DFT results

## calcium fluoride (CaF2) (Fm-3m), +2.4% (001) biaxial strain
GW (G₀W₀@PBE) results
calculated smallest direct gap: 10.51 eV
experiment: unstrained CaF2 (Fm-3m): smallest direct gap = 12.1 eV (far-UV reflectance)

## LaAlSc2O6 (P-3m1)
r²SCAN results
calculated smallest direct gap: 3.672 eV

## rhombohedral indium(III) oxide, -0.8% (0001) biaxial strain
HSE06@PBE results
calculated smallest direct gap: 2.699 eV
experiment: unstrained In2O3 (Ia-3): band gap = 2.6 eV

## PbCd6HgSe8 (Pm), +1.5% biaxial strain in the (001) plane
HSE06@PBE results
calculated smallest direct gap: 1.501 eV